When wurtzite aluminium phosphide is calculated with WC, the electron effective mass m* is 0.32 m_0.
When Hf6CN5 (No. 12) is calculated with r²SCAN, the cell volume per atom is 11.6 A^3/atom.
We ran GGA-PBEsol on KFe2As2 (No. 139) and found that its density of states within about 0.2 eV of the Fermi energy is 0.874 states/eV per atom, its spin polarisation near the Fermi level is -65.53 % and its max. atomic spin moment ms is 0.987 μ_B.
When C49 zirconium disilicide (+0.5% (001) biaxial strain) is calculated with vdW-DF2, the cell volume per atom is 18.3 A^3/atom. As measured, unstrained ZrSi2 (Cmcm) has a volume of 16.79 Å³/atom (diffraction).
When vacancy-ordered double perovskite cesium hexaiodostannate (-1% (110) biaxial strain) is calculated with GGA-PBE, the strain energy is 0.421 meV per atom and the direction-averaged in-plane stress σip (positive for tension) is -0.142 GPa.
We ran GGA-PBEsol on Ge3Si3N8 (No. 174) (under uniaxial strain of -1% in the [0001] direction) and found that its cell volume per atom is 11.3 A^3/atom.
When BiInSb2Te6 (No. 160) is calculated with vdW-DF-cx (remark: doubtful: it includes the strain energy of another functional's geometry), the formation energy per atom is -0.17 eV atom⁻¹.
When a 2D slab of HfSSe (uniaxial strain of +1.6% parallel to the shortest primitive vector) is calculated with GGA-PBE, the conduction band minimum below the vacuum level is 5.01 eV.
We ran DFT-LDA on GaAl2P3 (No. 9) (+3.6% (010) biaxial strain) (remark: doubtful) and found that its electron effective mass m* is 0.34 m_0.
We ran PET-OMat-S (machine-learned potential) on B2 cobalt aluminide (remark: without LO-TO splitting) and found that its highest phonon wavenumber at q = 0 (without LO–TO splitting) is 326 cm⁻¹.
When TiSiN2O (Cc) (+2.4% biaxial strain in the (001) plane, other dimensions held) is calculated with RPBE, the calculated minimum direct energy gap is 2.372 eV.
When PbSnTe2 (P4/mmm) is calculated with vdW-DF, the lowest ω_opt(Γ) (< 0 if imaginary) is -49.34 cm⁻¹.
When Zn5S3Se2 (No. 160) (under uniaxial strain of -2.4% in the [1-100] direction) is calculated with Stillinger-Weber (force field), the cell volume per atom is 20.9 A^3/atom.
We ran Tersoff (force field) on Ge (germanium) (No. 96) (under uniaxial strain of -0.75% in the [110] direction) and found that its cell volume per atom is 21.7 A^3/atom. In experiments on unstrained Ge (P43212), the volume is 20.45 Å³/atom (diffraction).
We ran RPBE on Mg2TiSiO6 (R3) and found that its calculated minimum direct energy gap is 3.500 eV.
When HfZrO4 (HZO) (No. 115) (under uniaxial strain of +3% in the [110] direction) is calculated with GGA-PBEsol, the cell volume per atom is 11.2 A^3/atom.
We ran GGA-PBE on PbMgSe2 (No. 156) and found that its cell volume per atom is 32.9 A^3/atom.
When PbHgS2 (No. 166) (at 4 GPa) is calculated with PET-OMAD-S (machine-learned potential), the cell volume per atom is 21.5 A^3/atom.
When delafossite PdCrO2 (shear strain of +2.4% between the [0001] and [1-100] directions) is calculated with GGA-PBE (remark: not the ground state; doubtful), the density of states within about 0.2 eV of the Fermi energy is 0.328 states/eV per atom and the spin polarisation near the Fermi level is 20.32 %.
We ran GGA-PBEsol on Pb2Ti4O9F2 (No. 12) (shear strain of +2.25% between the [010] and [100] directions) and found that its strain energy is 1.132 meV per atom and its σ_shear is 1.307 GPa.
When ω-Nb (P6/mmm) is calculated with PW91, the cell volume per atom is 18.5 A^3/atom. Experiment gives Nb (Im-3m) a volume of 17.98 Å³/atom (diffraction).
We ran GGA-PBEsol on CsKCl2 (No. 166) and found that its static k value is 5.7.
We ran PET-MAD-S 1.6 (machine-learned potential) on In3NPAs (Imm2) and found that its elastic Debye temperature θD is 286.4 K.
When Li2PdH4 (No. 139) is calculated with GGA-PBEsol, the C13 is 8.20 GPa, the C33 is 69.22 GPa, the C44 is 4.98 GPa and the ν_VRH is 0.317.